First-principles data

Experiment gives InCuTe2 (I-42d) a formation enthalpy of -107.1 kJ/mol.
Task: estimate the r²SCAN+rVV10, corrected for spin-orbit coupling result for chalcopyrite InCuTe2.
Answer: formation energy per atom -0.33 eV/atom

Task: estimate the HSE result for SnZrS3 (Pnma, No. 62).
Answer: formation energy per atom -1.24 eV/atom

Task: estimate the LDA result for Ca4PrO(BO3)3 (Cm).
Answer: formation energy per atom -3.27 eV/atom

Experimentally, NaI (Fm-3m) has a formation enthalpy of -287.7 kJ/mol (compiled standard enthalpy).
Task: estimate the PET-OMat (a learned potential that was trained on PBE), at its own relaxed structure and not DFT's result for NaI (Fm-3m, No. 225).
Answer: formation energy per atom -1.28 eV/atom

Task: estimate the RPBE result for Cs2HgSe2 (Pbam).
Answer: formation energy per atom -0.84 eV/atom

Q: What does BLYP give for Ti2GeC MAX phase (P6_3/mmc, No. 194)?
A: The formation energy per atom is -0.73 eV/atom.

Task: estimate the r²SCAN result for CdK3B5O10 (P2_1/c, No. 14).
Answer: formation energy per atom -2.41 eV/atom

Q: What does B3LYP give for TiCl4 (P2_1/c, No. 14) (remark: it relaxed far from the starting structure)?
A: The formation energy per atom is -1.84 eV/atom.

In experiments on CoCl2 (R-3m), the formation enthalpy is -312.5 kJ/mol (hexagonal, 298 K).
Task: estimate the r²SCAN+rVV10 result for CdCl2-type CoCl2 (R-3m, No. 166).
Answer: formation energy per atom -1.07 eV/atom

Task: estimate the SCAN result for Pb2MnO4 (P-421c).
Answer: formation energy per atom -1.58 eV/atom

Task: estimate the GGA-PBEsol result for Zn2CaN2 (P-3m1, No. 164).
Answer: formation energy per atom -0.49 eV/atom

Task: estimate the OFR2 result for matlockite-type PbBrF.
Answer: formation energy per atom -1.70 eV/atom

Q: What does revPBE+D3 give for AuTeI (P2_1/c, No. 14)?
A: The formation energy per atom is -0.02 eV/atom.

Q: What does SCAN give for CuSe3Br (Pmna, No. 53)?
A: The formation energy per atom is -0.18 eV/atom.

In the lab, Cu2Mg (Fd-3m) shows a formation enthalpy of -35 kJ/mol (by solution calorimetry in liquid aluminium).
Task: estimate the optB88-vdW result for Cu2Mg (Fd-3m, No. 227).
Answer: formation energy per atom -0.16 eV/atom

Task: estimate the PBE0 result for LaIr2 (Fd-3m).
Answer: formation energy per atom -0.82 eV/atom